Computed values

- Mn₃PtPdNi (Pmm2, orthorhombic): PBE (remark: not the ground state) DOS within ~0.2 eV of EF 0.479 states/eV per atom, spin polarization near the Fermi level -37.67 %, maximum site-projected spin moment 3.889 Bohr magnetons
- GaAl₃AsSb₃ (Cm, monoclinic), under biaxial strain of -2% in the (100) plane: PBEsol me* 0.07 m0
- Y₂TiSiO₇ (Cm, monoclinic): r2SCAN+rVV10 cell volume per atom 13.7 Å^3/atom
- tantalum(V) oxide (Cmmm, orthorhombic), under biaxial strain of -1% in the (001) plane: rev-vdW-DF2 hole conductivity effective mass (directional harmonic mean) 1.996 m0, total energy per atom referenced to zero strain 5.191 meV per atom, ⟨σ∥⟩ (tension positive) -6.192 GPa
- Hf₂TiSe₆ (P3̄m1, trigonal): PBE+D3(BJ) compression modulus 37 GPa
- Pb₃ZrTi₂O₉ (Pm, monoclinic), under biaxial strain of +1.6% in the (010) plane: PBE total energy per atom referenced to zero strain 2.101 meV per atom, ⟨σ∥⟩ (tension positive) 1.664 GPa
- Zn₃STe₂ (C222, orthorhombic), under biaxial strain of +1.2% in the (001) plane: PBEsol cell volume per atom 24.9 Å^3/atom
- MgZnAsF (P3m1, trigonal), P = 6 GPa: PBEsol lattice constant a 4.358 Å, lattice constant c 4.444 Å, crystallographic density Dx 4.171 g/cm3, mean distance to the closest neighbouring atom 2.158 Å
- V2O5 (C2/m): PBE+D3(BJ) cell volume per atom 11.8 Å^3/atom; vs experiment: volume = 12.42 Å³/atom (diffraction)
- Pb2ZrNbO6 (P4/mmm), +3% uniaxial strain along [110], other dimensions held: LAK DOS within ~0.2 eV of EF 0.352 states/eV per atom
- Mo₂SSe₃, 2D sheet: r2SCAN (remark: doubtful) IP 5.85 eV
- In₂GaAlO₄ (P6̄m2, hexagonal): PBE ΔHf -1.77 eV/atom